Simulation summary

When chromium nitride (#187) is calculated with MACE-MPA-0 (machine-learned potential), the atomic volume is 8.0 Å3/atom. When CrN (Fm-3m) is measured, the volume is 8.92 Å³/atom (diffraction). We ran SCAN on SnPtS4 (tin platinum sulfide) (#74) and found that its heat of formation is -0.51 eV/atom. We ran rVV10 on Al7As4Sb3 (#146) and found that its atomic volume is 26.5 Å3/atom. When Nb2MoO8 (niobium molybdenum oxide) (#35) is calculated with DFT-r2SCAN, the atomic volume is 14.0 Å3/atom. We ran DFT-r2SCAN on Zr3NbAl2C2 (zirconium niobium aluminum carbide) (#156) (+1% (0001) biaxial strain) and found that its lattice constant a is 3.290 Å, its c lattice constant is 14.32 Å, its theoretical density is 5.499 g/cm3, its nearest-neighbor distance averaged over all atoms is 2.446 Å, its smallest first-neighbour distance of carbon is 2.229 Å and its longest C–X distance (X = first-shell neighbor) is 2.301 Å. When LaNiAs2 (lanthanum nickel arsenide) (#129) (+1% (001) biaxial strain) is calculated with PET-MAD-S 1.6 (machine-learned potential), the energy difference ΔE with respect to the unstrained lattice is 1.114 meV atom⁻¹ and the mean biaxial stress (tension positive) is 0.871 GPa. We ran DFT-r2SCAN on SrCaPt6In4 (P6/mmm) and found that its heat of formation is -0.74 eV/atom. When Al6PAs5 (#146) is calculated with PET-MAD-S 1.6 (machine-learned potential), the bulk modulus is 71 GPa. When InGa2BP4 (#111) is calculated with PET-OMat-S (machine-learned potential), the atomic volume is 19.5 Å3/atom. We ran r²SCAN+SOC on Pt5InGe (P4/mmm) (remark: doubtful: it includes the strain energy of another functional's geometry) and found that its heat of formation is -0.40 eV/atom. When La2Mo2Al2C (C2/m) is calculated with MACE-MPA-0 (machine-learned potential), the arithmetic mean of the Voigt and Reuss shear moduli is 35.57 GPa, the Hill Young's modulus EH is 94.27 GPa, the polycrystalline Poisson's ratio ν (Hill average) is 0.325, the speed of sound (longitudinal, polycrystalline) is 4.669 km s⁻¹, the aggregate shear-wave velocity VS is 2.377 km s⁻¹ and the Debye temperature ΘD from the average sound velocity is 291.2 K. When KO (P63/mmc) is calculated with GLLB-SC, the electron effective mass m* is 1.19 mₑ.